* SrCaZnAs2 (space group Cmc21): r2SCAN+rVV10 volume 24.7 Å³ per atom
* Ca3MoO6 (space group P2_1/c, No. 14): r²SCAN volume 12.8 Å³ per atom
* SmAsO4 (space group I41/amd): r²SCAN volume 13.8 Å³ per atom
* AgPN2 (space group I-42d, No. 122): r²SCAN volume 11.0 Å³ per atom
* KPt2S3 (space group R-3m, No. 166): r²SCAN volume 23.2 Å³ per atom [observed: volume = 22.63 Å³/atom (diffraction)]
* PbTiO4 (space group I41md): r²SCAN volume 12.2 Å³ per atom
* Pb2TeO5 (space group C2/c, No. 15): r²SCAN volume 14.8 Å³ per atom [observed: volume = 14.66 Å³/atom (diffraction)]
* MgZnSeS (space group P3m1, No. 156): r²SCAN volume 22.8 Å³ per atom
* Ca2Zr3O8 (space group C2/m, No. 12): r²SCAN volume 14.3 Å³ per atom
* AgSc(SeO4)2 (space group C2/m): r²SCAN volume 14.7 Å³ per atom
* NaUO2(BO3) (space group Pbcm, No. 57): r²SCAN volume 13.3 Å³ per atom [observed: volume = 13.28 Å³/atom (diffraction)]
* MgZnSe2 (space group Pna21): r2SCAN+rVV10 volume 24.2 Å³ per atom
* YCrWO6 (space group Pna21): r2SCAN+U volume 11.5 Å³ per atom
* AgCuAl2S4 (space group I-42m, No. 121): r²SCAN volume 19.7 Å³ per atom
* Li5ReO6 (space group C2/m, No. 12): r²SCAN volume 8.5 Å³ per atom [observed: volume = 8.70 Å³/atom (diffraction)]
* Ba2ZrO4 (space group Pbam, No. 55): r²SCAN volume 17.0 Å³ per atom [observed: Ba2ZrO4 (I4/mmm): volume = 17.16 Å³/atom (diffraction)]